Calculated properties

Crystal	Symmetry	experiment	Functional	V/N [Å³/atom]
hexagonal Cd2K	P6_3/mmc	-	r2SCAN	29.1
tetragonal CuHf2Ti2	I4/mmm	-	r2SCAN+rVV10	18.0
Mo2SBr2	Cmcm	-	r2SCAN+rVV10	23.0
monoclinic CoFeLa2O6	C2/m	-	r2SCAN+U	11.9
tetragonal GePt3	I4/mcm	-	r2SCAN	15.3
I-Cu2MoS4	I-42m	-	r2SCAN+D4	20.9
Cu2SeS	P-6m2	-	vdW-DF3-opt2	18.5
Li2MgSiS4	I-42m	-	r2SCAN	20.0
Heusler GaPd2Sc	-	volume 15.97 Å³/atom (diffraction)	r2SCAN	15.9
TiNI	P42/nmc	TiNI (Pmmn): volume 20.68 Å³/atom (diffraction)	r2SCAN+D4	21.2
cubic Ir3Sn7	Im-3m	volume 20.45 Å³/atom (diffraction)	r2SCAN+rVV10	20.7
Li2HCl3	R-3m	-	vdW-DF-cx	17.3
monoclinic FO3SbSe	P2_1/m	-	r2SCAN+D4	16.5
hexagonal PPdSm	P6_3/mmc	-	r2SCAN	19.6
monoclinic BiBr (bismuth monobromide)	C2/m	-	r2SCAN+rVV10	34.8
cubic Ba2NbO6Tl	Fm-3m	-	HSE06	14.8